Simulation summary

RbIO₃ [Pmn2₁] by r2SCAN → mean atomic volume 18.7 Å³/atom; vs expt.: RbIO3 (Pm-3m): volume = 18.47 Å³/atom (diffraction)